Calculated properties

With HSE06, we obtain for rhombohedral Na$_{2}$BiVO$_{6}$ (sodium bismuth vanadium oxide) [R3] a computed E$_{gap}$ of 1.93 eV.
With r²SCAN, we obtain for tetragonal Nb$_{3}$Mo$_{3}$CN$_{5}$ [P4mm] (at the lattice parameters of Ta$_{3}$Nb$_{3}$CN$_{5}$) a computed E$_{gap}$ of 0.00 eV.
With LAK, we obtain for ordered In0.5Ga0.5AlSe3 [R3, rhombohedral] a computed E$_{gap}$ of 0.83 eV.
Calculations on alpha-BeO ((0001)-plane biaxial strain: +0.5%) with GW (G₀W₀@PBEsol) yield a computed E$_{gap}$ of 10.25 eV. Experiment gives unstrained BeO (P63mc) a band gap of 10.5 eV.
With PBEsol, we obtain for orthorhombic Hf$_{2}$TaNbN$_{4}$ (hafnium tantalum niobium nitride) [Pmm2] a computed E$_{gap}$ of 0.00 eV.
Calculations on orthorhombic Ti$_{3}$Mo$_{5}$N$_{8}$ (titanium molybdenum nitride) [Pmm2] (+3% uniaxial strain parallel to [001]) with PBE yield a computed E$_{gap}$ of 0.00 eV.
Calculations on rhombohedral GaAlN$_{2}$ (gallium aluminum nitride) [R$\bar{3}$m] ((0001)-plane biaxial strain: -2%) with PW91 yield a computed E$_{gap}$ of 2.49 eV.
Calculations on diopside (MgCaSi$_{2}$O$_{6}$) ((001)-plane biaxial strain: +2%) with PBEsol yield a computed E$_{gap}$ of 4.84 eV.
With PBE+D3(BJ), we obtain for trigonal Te [P3$_{1}$21] (+2% uniaxial strain parallel to [11$\bar{2}$0]) (remark: doubtful: the gap is so narrow that the bands may be crossed or inverted) a computed E$_{gap}$ of 0.04 eV. In the lab, unstrained Te (P3121) shows a band gap of 0.33 eV (0 K, direct).
With r²SCAN+D3(BJ), we obtain for trigonal Mg$_{6}$S$_{2}$Se$_{3}$Te [P3m1] a computed E$_{gap}$ of 1.98 eV.
With PBE0@PBE, we obtain for monoclinic Ge$_{4}$S$_{2}$SeTe [Pm] ((001)-plane biaxial strain: +1%) a computed E$_{gap}$ of 1.79 eV.
Calculations on tetragonal Zr$_{2}$N (zirconium nitride) [P4$_{2}$/mnm] (4 GPa) with PBEsol yield a computed E$_{gap}$ of 0.00 eV.
With GW (G₀W₀@PBE), we obtain for Li2CuSb [F-43m] a computed E$_{gap}$ of 0.77 eV.
Calculations on orthorhombic SiO$_{2}$ [Pna2$_{1}$] (-2.25% uniaxial strain parallel to [001]) with GLLB-SC yield a computed E$_{gap}$ of 9.91 eV. Experiment gives unstrained SiO2 (quartz, P3121) a band gap of 9.0 eV (approximate).
With LDA, we obtain for cubic CdZnGa$_{4}$O$_{8}$ (cadmium zinc gallium oxide) [F$\bar{4}$3m] a computed E$_{gap}$ of 1.98 eV.
Calculations on Zn$_{3}$HgSeSTe$_{2}$ [P3m1, No. 156] with PBE0 yield a computed E$_{gap}$ of 0.88 eV.
Calculations on Rb4Au6S5 [P31m] (on the lattice of Cs4Au6S5) with PBEsol yield a computed E$_{gap}$ of 2.27 eV.
Calculations on orthorhombic intermetallic FePtPd$_{6}$ [Cmcm] with r²SCAN yield a computed E$_{gap}$ of 0.00 eV.
Calculations on cubic BiFeSrBaO$_{6}$ [F$\bar{4}$3m] with LAK (remark: not the ground state) yield a computed E$_{gap}$ of 0.00 eV.
With PBE, we obtain for tetragonal Ba$_{2}$ZrTiO$_{6}$ (barium zirconium titanium oxide) [I4/mmm] (at the lattice parameters of Sr$_{2}$ZrTiO$_{6}$) a computed E$_{gap}$ of 2.34 eV. In experiments on unstrained Ba2ZrTiO6 (alloy, Pm-3m), the band gap is 3.3 eV (diffuse reflectance).
Calculations on orthorhombic NbMo$_{3}$S$_{8}$ (niobium molybdenum sulfide) [Imm2] (-1.6% uniaxial strain parallel to [100]) with GFN1-xTB (tight binding) yield a computed E$_{gap}$ of 0.00 eV.
With MS2, we obtain for Zr2VN3 [P-3m1] (remark: doubtful) a computed E$_{gap}$ of 0.00 eV.
With PBEsol, we obtain for triclinic intermetallic Co$_{2}$CuPtAl$_{4}$ [P1] (+1.6% uniaxial strain parallel to [001]) a computed E$_{gap}$ of 0.00 eV.
Calculations on orthorhombic NiPtGeSi [Pmn2$_{1}$] (ε = +3% along [010], all other strain components zero) with LDA yield a computed E$_{gap}$ of 0.00 eV.